{"compound": "hexagonal Cu1 Rb1 Te1", "space_group": "P-6m2", "system": "lattice parameters set to KCuTe values", "method": "CAM-B3LYP", "calculated min. direct gap [eV]": 4.543}
{"compound": "monoclinic Al2 Br1 I1 S2", "space_group": "Cm", "method": "HSE06+D3", "calculated min. direct gap [eV]": 2.845}
{"compound": "rhombohedral Ge1 La2 Mg1 O6", "space_group": "R-3", "system": "under 10 GPa", "method": "evGW0@r2SCAN", "calculated min. direct gap [eV]": 7.457}
{"compound": "triclinic Ga1 P1 S2 Se2", "space_group": "P1", "method": "HSE06", "calculated min. direct gap [eV]": 3.322}
{"compound": "ilmenite-type ZnSiO3", "space_group": "R-3", "system": "at 10 GPa", "method": "LDA+U", "calculated min. direct gap [eV]": 4.944}
{"compound": "trigonal Al5 Ga1 N6", "space_group": "P3m1", "system": "-1% axial strain in the [0001] direction", "method": "GLLB-SC", "calculated min. direct gap [eV]": 5.324}
{"compound": "orthorhombic Bi4 O4 S1 Te1", "space_group": "Cmmm", "method": "MVS", "calculated min. direct gap [eV]": 1.820}
{"compound": "monoclinic Li3 O4 V1", "space_group": "C2/m", "method": "rMGGAC", "calculated min. direct gap [eV]": 1.486, "observed": "Li3 O4 V1 (Pmn21): optical gap 3.87 eV (single crystal, UV-visible transmission edge)"}
{"compound": "SrHfNb2O8", "space_group": "P-3m1", "method": "HSE06", "calculated min. direct gap [eV]": 5.936}
{"compound": "rhombohedral Hg3 Pb1 Te5 Zn1", "space_group": "R3m", "system": "lattice parameters set to CdHg3ZnTe5 values", "method": "HSE06", "calculated min. direct gap [eV]": 0.869}
{"compound": "ZnO", "space_group": "P63mc", "method": "N12-SX", "calculated min. direct gap [eV]": 2.546, "observed": "ZnO (wurtzite, P63mc): band gap 3.2 eV"}
{"compound": "CsH2N", "space_group": "P21/m", "method": "SG4", "calculated min. direct gap [eV]": 2.020}
{"compound": "Ca2HgZnSe4", "space_group": "R3m", "system": "on the lattice of Ca2HgZnS4", "method": "PBEsol", "calculated min. direct gap [eV]": 0.852}
{"compound": "CO2", "space_group": "P42/mnm", "system": "at 6 GPa", "method": "TPSSh", "calculated min. direct gap [eV]": 8.640}
{"compound": "tetragonal ordered Ge0.75Si0.25", "space_group": "P-4m2", "system": "+1.5% axial strain in the [001] direction", "method": "HSE06", "calculated min. direct gap [eV]": 1.316}
{"compound": "tetragonal Al1 B1 N2", "space_group": "P-4m2", "system": "applied [100]–[001] shear of +1.5%", "method": "WC", "calculated min. direct gap [eV]": 2.954}